DFT results

According to r2SCAN+D3(BJ)-ATM, ZnSc2La (P4/mmm, #123) (remark: doubtful) has a Fermi-surface average of v_F of 2.879 10⁵ m/s.
According to LDA, Sc3AlSi2 (Immm) has a softest optical mode frequency at q = 0 (negative if unstable) of 151.2 1/cm.
According to LDA, MgZnO2 (I-42d) has a calculated VBM–CBM gap of 1.98 eV. When MgZnO2 (alloy, P63mc) is measured, the band gap is 4.5 eV (film).
At the PBEsol level, CdKPO4 (I-4, #82) (remark: without LO-TO splitting) shows a maximum zone-center phonon frequency (no LO-TO splitting) of 997 1/cm.
At the PBEsol level, RuV2Ta (F-43m, #216) shows a volume per atom of 14.1 Å^3/atom.
According to BLYP, Ba3SrCa2F6 (C2/m) has a volume per atom of 27.5 Å^3/atom.
At the PBEsol level, Sr2Ni3P4 (P-4m2) shows a volume per atom of 16.2 Å^3/atom.
According to rMS-RPBEl, Cu2SiO4 (I-42d) (remark: doubtful: it includes the strain energy of another functional's geometry) has a formation energy per atom of -1.21 eV per atom.
At the PBEsol level, Al2ZrSr2BaO9 (P-3m1, #164) shows a softest optical mode frequency at q = 0 (negative if unstable) of 103.2 1/cm.
At the r2SCAN+D3(BJ) level, In2KCsO2 (Cm, #8) shows a conduction-band effective mass of 0.51 m₀.
At the HISS level, TiP (Fm-3m, #225) shows a calculated VBM–CBM gap of 0.00 eV.
According to PBEsol, Zn3BeTe4 (P-43m, #215) has a mean κ_lat (T = 300 K) of 17.84 W/(m K) and a lattice thermal conductivity (κ_xx + κ_yy + κ_zz)/3 at room temperature with one isotope per element of 18.70 W/(m K).
At the HSE06 level, MgPd2As (Fm-3m) shows a calculated VBM–CBM gap of 0.00 eV.
At the HSE06 level, CdCaK2Sb2 (P-4m2, #115) (uniaxial strain ∥ [100]: -1.2%) shows a calculated direct gap E_g,dir of 1.266 eV, an E_strain of 0.680 meV/atom and a uniaxial stress (+ tensile, − compressive) of -0.521 GPa.
According to PBEsol, PbLi2GeSe3S (Cm, #8) has a harmonic mean of the directional hole effective masses of 0.593 m₀, a Hill shear modulus of 17.66 GPa, a modulus of elasticity (Hill average) of 45.12 GPa, a highest phonon frequency at q = 0 for the cell used in the calculation of 374.5 1/cm, a ΔE_mix vs. I-42m Li2PbGeSe4 and I-42m Li2PbGeS4 of 1.823 meV/atom and a Voigt-Reuss-Hill Poisson ratio ν_VRH of 0.277.
At the PET-OMat-S+D3(BJ) (machine-learned potential) level, PbSb2O6-type CaSb2O6 ((0001)-plane biaxial strain: -1.5%) shows a volume per atom of 13.3 Å^3/atom. Measurements on unstrained CaSb2O6 (P-31m) find a volume of 13.27 Å³/atom (294 K, diffraction).
At the r2SCAN+SOC level, Ga2AlLa3Ca3Si3 (C2, #5) shows a volume per atom of 26.3 Å^3/atom.
At the rVV10 level, PNO2F6 (Cmmm, #65) (at a pressure of 0.5 GPa) shows a softest optical mode frequency at q = 0 (negative if unstable) of 17.29 1/cm.
According to PBEsol, VInO4 (I4_1/a, #88) has a total (electronic + ionic) dielectric constant of 21.9.
According to r²SCAN, NiAgCu3 (Imm2) (-1.5% biaxial strain in the (001) plane) has a calculated VBM–CBM gap of 0.00 eV.
At the OFR2 level, SnAu4Mg (F-43m, #216) shows a density of states within about 0.2 eV of the Fermi energy of 0.324 states/eV per atom.
According to PBEsol, Al2GaN3 (I-4m2, #119) (uniaxial strain ∥ [100]: +2.4%) (remark: without LO-TO splitting) has a maximum zone-center phonon frequency (no LO-TO splitting) of 745 1/cm.
At the PBEsol level, Ac2Cs2SeS3 (Pm, #6) (uniaxial strain ∥ [100]: +1.6%) shows a total (electronic + ionic) dielectric constant of 12.5.
At the PBEsol level, Ca2CdNSb (P4/mmm) (on the lattice of Ca2ZnNSb) shows a softest optical mode frequency at q = 0 (negative if unstable) of -72.34 1/cm.